SCAN predicts that BeZn₂CdTe₄ (space group P-42m) has a calculated lowest direct bandgap of 1.743 eV. PBEsol+D3(BJ)-ATM gives BeCdO₂ (space group I-42d) (external pressure of 6 GPa) a calculated lowest direct bandgap of 1.641 eV. LC-ωPBE predicts that La2Y2O4TeSe (space group Amm2) (-1% biaxial strain in the (001) plane) has a calculated lowest direct bandgap of 7.610 eV. HSE06 predicts that CdZn₃S₃Te (space group P3m1) (uniaxial [1-100] strain of +1.5%) has a calculated lowest direct bandgap of 1.088 eV, a total energy per atom referenced to zero strain of 1.149 meV/atom and a tension-positive uniaxial stress of 1.048 GPa. GW (G0W0@HSE06) gives Nb2Fe3Sn2 (space group R3m) a calculated lowest direct bandgap of 0.574 eV. HSE06 predicts that SrMg₃SnN₄ (space group Cm) has a calculated lowest direct bandgap of 2.064 eV. HSE06 predicts that ZnGa₂SnN₄ (space group I-4) has a calculated lowest direct bandgap of 1.947 eV and a directional harmonic mean hole mass ⟨1/mh*⟩⁻¹ of 0.350 m₀. HSE06 predicts that AlSiTe (space group R-3m) has a calculated lowest direct bandgap of 1.952 eV. HISS predicts that CsNaBr₂ (space group R-3m) (external pressure of 3 GPa) has a calculated lowest direct bandgap of 5.886 eV. HSE06 gives AgAlS2 (space group P3m1) (-0.5% biaxial strain in the (10-10) plane) a calculated lowest direct bandgap of 2.992 eV, a total energy per atom referenced to zero strain of 0.489 meV/atom and an average in-plane normal stress (+ tensile, − compressive) of -0.858 GPa. In the lab, AgAlS2 (I-42d) shows a band gap of 3.19 eV (the energy of the direct band-edge exciton, at 300 K, by thermoreflectance spectroscopy, on a single crystal). HSE06 gives LaPdAs (space group F-43m) (in the LaPdSb lattice) a calculated lowest direct bandgap of 0.836 eV. r2SCAN gives Y6MoO12 (space group R-3) (+1.5% shear strain between [11-20] and [1-100]) a calculated lowest direct bandgap of 2.693 eV. DSH gives Sn₃Ge₂S₁₀ (space group P-3m1) a calculated lowest direct bandgap of 2.179 eV. r2SCAN gives InB₃N₄ (space group P-43m) (+2% biaxial strain in (111), no Poisson relaxation) a calculated lowest direct bandgap of 3.726 eV. M06-SX gives GaNbO4 (space group I-4m2) (on the lattice of AlNbO4) a calculated lowest direct bandgap of 4.242 eV. LDA predicts that Y2AlN3 (space group P-3m1) has a calculated lowest direct bandgap of 1.371 eV. r2SCANh predicts that ScGa₅N₆ (space group P3m1) (in the ScAl₅N₆ lattice) has a calculated lowest direct bandgap of 3.695 eV. HSE06 predicts that KTaF₆ (potassium hexafluorotantalate(V)) (space group Fm-3m) has a calculated lowest direct bandgap of 8.693 eV. HSE06 gives Hg₃ZnSe₄ (space group R3m) a calculated lowest direct bandgap of 0.193 eV. DD-RSH-CAM predicts that w-boron nitride has a calculated lowest direct bandgap of 11.17 eV. Experimentally, BN (hexagonal (h-BN), P63/mmc) has a smallest direct gap of 6.45 eV (film, doped, 300 K, photocurrent excitation spectroscopy). GW (G0W0@HSE06) gives SiC (carborundum) (space group P3m1) a calculated lowest direct bandgap of 4.288 eV. Experimentally, SiC (cubic, F-43m) has a smallest direct gap of 6.0 eV (300 K). HSE06 predicts that MgCd₃S₄ (space group P-43m) ((001)-plane biaxial strain: -1.6%) has a calculated lowest direct bandgap of 2.634 eV, a total energy per atom referenced to zero strain of 2.139 meV/atom and an average in-plane normal stress (+ tensile, − compressive) of -0.875 GPa. PBEsol+D3(BJ) predicts that RbCdP (space group P63/mmc) has a calculated lowest direct bandgap of 0.417 eV. r2SCAN+D3(BJ)-ATM predicts that BeO₂ (beryllium peroxide) (space group Pa-3) ((001)-plane biaxial strain: -1%) has a calculated lowest direct bandgap of 5.119 eV.